Calculated properties

Within HSE06 hybrid DFT, BiO2 (space group C2/c) is found to have a calculated band-gap energy of 2.28 eV. Experimentally, it has an optical gap of 2.0 eV (at an unstated temperature). Within r2SCAN meta-GGA, Pt8Al (space group I4/mmm) (-3% uniaxial strain parallel to [001]) is found to have a lattice parameter a of 8.434 angstrom, a unit-cell edge length c of 3.797 angstrom, a crystal density of 19.52 g/cm^3, a nearest-neighbor distance averaged over all atoms of 2.718 angstrom, a shortest Pt–neighbor distance in the first coordination shell of 2.705 angstrom and a longest Pt bond length in the first coordination shell of 2.865 angstrom. tetragonal lanthanum vanadate (-1% uniaxial strain parallel to [100]) was studied in HSE06+BSE (remark: doubtful), where its binding energy of the first direct exciton equals 1.045 eV, its energy of the lowest optically active exciton equals 3.965 eV and its refractive index at 589 nm including excitonic effects equals 2.116. C8H6N2O2Se4 (space group P-1) was studied in rev-vdW-DF2 (remark: doubtful), where its electron effective mass equals 0.64 m_0. Within DFT (PBEsol), CaBi2HfO6 (space group R3) (at 8 GPa) is found to have a median optical transition energy of 6.194 eV. Within HSE06 hybrid DFT, Al4InP2Sb3 (space group Imm2) (+1.5% uniaxial strain along [001], other dimensions held) is found to have a calculated minimum vertical band gap of 1.379 eV, an E_strained − E_unstrained of 1.803 meV atom⁻¹ and an axial stress under uniaxial loading (tensile positive) of 1.432 GPa. RuPt4NiAl4 (space group Amm2) was studied in PET-OMat-S (machine-learned potential), where its frequency of the lowest Γ-point optical mode (negative values denote imaginary frequencies) equals 48.97 cm-1. Within r2SCAN meta-GGA, Ta2Cr (space group I4/mmm) (+1% uniaxial strain parallel to [110]) is found to have a calculated band-gap energy of 0.00 eV. CuZr2Sb3 (space group P-4m2) was studied in SCAN+rVV10, where its volume per atom equals 21.6 Å^3/atom. Measurements on it find a volume of 22.51 Å³/atom (diffraction). Within OFR2, nickel (Ni) (space group Fm-3m) ((110) biaxial strain, ε∥ = +1.5%, ε⊥ = 0) is found to have a density of states within about 0.2 eV of the Fermi energy of 1.515 states/eV per atom, an average Fermi velocity of 2.973 10⁵ m/s, a degree of spin polarisation around EF of -78.34 %, a largest local magnetic moment (spin contribution) of 0.691 Bohr magnetons, an E_strained − E_unstrained of 7.029 meV atom⁻¹ and a ⟨σ∥⟩ (tension positive) of 7.444 GPa. Experiment gives unstrained Ni (fcc, Fm-3m) an ordered moment of 0.6 μB (for Ni, 0 K, neutron diffraction). TaMoAsP (space group Imm2) was studied in r2SCAN meta-GGA, where its volume per atom equals 15.9 Å^3/atom. Within PBEsol+D3, ZnBi2Te (space group R3m) (in the unit cell of ZnSb2Te) is found to have a calculated band-gap energy of 0.00 eV. Within DFT-LDA, AgZn5 (space group P-62m) is found to have a bulk modulus B0 of 139 GPa. Within HLE17, K2CP2 (space group C2/m) is found to have an electron effective mass of 1.51 m_0. BiInSe3 (space group R3m) was studied in rVV10, where its volume per atom equals 28.2 Å^3/atom. Within r2SCAN+D4, Ag2InF5 (space group Cmcm) is found to have a calculated band-gap energy of 1.46 eV. Si7C (space group Pm) ((100) biaxial strain, ε∥ = +3%, ε⊥ = 0) was studied in DFT (PBEsol), where its density of states within about 0.2 eV of the Fermi energy equals 0.088 states/eV per atom, its E_strained − E_unstrained equals 23.49 meV atom⁻¹ and its ⟨σ∥⟩ (tension positive) equals 6.872 GPa. VPt3Zn2 (space group P4/mmm) (-0.8% biaxial strain in the (001) plane) was studied in SevenNet-l3i5 (machine-learned potential), where its E_strained − E_unstrained equals 1.305 meV atom⁻¹ and its ⟨σ∥⟩ (tension positive) equals -1.818 GPa. Within r2SCAN+D3(BJ), CClN (space group Pmmn) (P = 1.5 GPa) is found to have an electron effective mass of 0.83 m_0. FePt2Zn (space group P4/mmm) (biaxially strained by +2.4% in the (001) plane) was studied in DFT (PBEsol), where its lattice parameter a equals 2.835 angstrom, its unit-cell edge length c equals 6.944 angstrom, its crystal density equals 15.21 g/cm^3, its nearest-neighbor distance averaged over all atoms equals 2.646 angstrom, its shortest Zn–neighbor distance in the first coordination shell equals 2.664 angstrom and its longest Zn bond length in the first coordination shell equals 2.835 angstrom. Within r2SCAN meta-GGA, ScZrSnN (space group P-6m2) is found to have a density of states within about 0.2 eV of the Fermi energy of 0.340 states/eV per atom. BaCu2SiSe4 (space group I222) (-0.8% uniaxial strain parallel to [100]) was studied in DFT (PBEsol), where its calculated minimum vertical band gap equals 0.415 eV. As measured, unstrained BaCu2SiSe4 (P3221) has a band gap of 2.62 eV (powder). In6GaSb7 (space group R3) was studied in r2SCAN meta-GGA, where its frequency of the lowest Γ-point optical mode (negative values denote imaginary frequencies) equals 47.19 cm-1. Within DFT (PBEsol), CsAgCdSe2 (space group I-4m2) is found to have a transverse acoustic velocity vT in polycrystalline form of 1.492 km/s and a Debye temperature (elastic) of 163.9 K.